First-principles data

tetragonal ordered Mg₀.₂Zn₀.₈S (No. 119) was studied in HSE06, where its calculated band gap equals 3.54 eV. Within HSE06, hexagonal sodium diselenide (No. 189) is found to have a calculated band gap of 0.00 eV. Within HSE06, tetragonal NiZn₃ (No. 139) is found to have a calculated band gap of 0.00 eV. hexagonal gallium antimonide (No. 186) (lattice parameters set to InSb values) was studied in HSE06, where its calculated band gap equals 0.00 eV. Experiment gives unstrained GaSb (sphalerite, F-43m) a band gap of 0.7 eV. Within TASK, trigonal Mg₂SrS₃ (No. 164) is found to have a calculated band gap of 3.92 eV. α-PbO2-type SnO2 (Pbcn) (+3.6% shear strain between [010] and [100]) was studied in r2SCAN, where its calculated band gap equals 2.02 eV. In experiments on SnO2 (Pbcn), the band gap is 3.74 eV (film, optical transmission). Within PBEsol, cubic ordered Hf₀.₇₅Zr₀.₂₅C (No. 221) is found to have a calculated band gap of 0.00 eV. tetragonal ordered Cs₁.₅Rb₀.₅Te (No. 115) was studied in HSE06, where its calculated band gap equals 2.51 eV. cubic TaNi₅ (No. 216) was studied in r2SCAN+rVV10, where its calculated band gap equals 0.00 eV. RaS (Fm-3m) was studied in SCAN+rVV10, where its calculated band gap equals 2.68 eV. Within HSE06, tetragonal B₂NP (No. 115) (P = 2 GPa) is found to have a calculated band gap of 1.42 eV. Within HISS, Y3AlO (Pm-3m) is found to have a calculated band gap of 0.00 eV. orthorhombic Cd₃STe₂ (No. 44) was studied in r2SCAN+rVV10, where its calculated band gap equals 0.99 eV. Within evGW0@PBEsol, cubic aluminum arsenate (No. 216) is found to have a calculated band gap of 8.55 eV. Within LDA, monoclinic stannous chloride (No. 12) (+2.4% biaxial strain in (100), no Poisson relaxation) is found to have a calculated band gap of 1.64 eV. Measurements on unstrained SnCl2 (Pnma) find a band gap of 3.9 eV. Within HSE06, LaCN2F (Cmcm) is found to have a calculated band gap of 3.97 eV. orthorhombic Rb₂AuBr₃Cl (No. 38) was studied in r2SCAN+rVV10, where its calculated band gap equals 0.00 eV. Within DD-r2SCANH, PbCl4 (I-42m) is found to have a calculated band gap of 5.25 eV. rhombohedral LiAuH₂ (No. 166) (-3% axial strain in the [0001] direction) was studied in HSE06, where its calculated band gap equals 0.96 eV. Within AM05, Ba3In4O9 (R32) is found to have a calculated band gap of 1.62 eV. chalcopyrite CdGeP2 (I-42d) (+1% biaxial strain in the (001) plane) was studied in HSE06, where its calculated band gap equals 1.58 eV. In the lab, unstrained CdGeP2 (I-42d) shows a band gap of 1.8 eV (77 K, direct, E parallel c, photoluminescence). CaTaO3 (P4/mbm) was studied in r2SCAN+D3(BJ)-ATM, where its calculated band gap equals 0.00 eV. Within PBEsol, HfIn (P21/m) (on the lattice of NbIn) is found to have a calculated band gap of 0.00 eV. Within HSE06, monoclinic FrAgF₅ (No. 12) ((010) in-plane biaxial strain of +1%) is found to have a calculated band gap of 0.00 eV. KLaPo2 (P63/mmc) was studied in HSE06, where its calculated band gap equals 1.95 eV. TaRuAs (F-43m) (on the lattice of VRuAs) was studied in HSE06, where its calculated band gap equals 1.20 eV. trigonal In₄NAs₃ (No. 156) was studied in vdW-DF, where its calculated band gap equals 0.00 eV. Within PBEsol, monoclinic Ga₄Al₂SbAs₅ (No. 5) is found to have a calculated band gap of 0.00 eV. Within r2SCAN+SOC, trigonal ordered InP₀.₅As₀.₅ (No. 156) is found to have a calculated band gap of 0.41 eV. Within WC, tetragonal Zr₂InAlC (No. 123) is found to have a calculated band gap of 0.00 eV. Within HSE06+D3(BJ), rhombohedral Hf₅C (No. 166) is found to have a calculated band gap of 0.00 eV. triclinic Sn₂Ge₂Te₃Se₅ (No. 1) was studied in HSE06, where its calculated band gap equals 0.61 eV.